Calculated properties

Q: What does G0W0 with spin-orbit coupling give for Ga$_2$O$_9$Y$_4$ [P2$_1$/c, No. 14]?
A: The calculated energy band gap is 6.03 eV.

Task: estimate the hybrid DFT (HSE06) result for LiNb$_2$O$_5$ [P1, No. 1].
Answer: calculated energy band gap 1.77 eV

Task: estimate the r2SCAN+rVV10 result for Ag$_2$SiTe$_4$Zn [I-4, No. 82].
Answer: calculated energy band gap 1.10 eV

Measurements on K2V3O8 (P4bm) find an optical gap of 0.5 eV (in the basal plane, ab-plane reflectance with Kramers-Kronig analysis).
Q: What does DFT (r2SCAN) give for K2V3O8 [P4bm]?
A: The calculated energy band gap is 1.21 eV.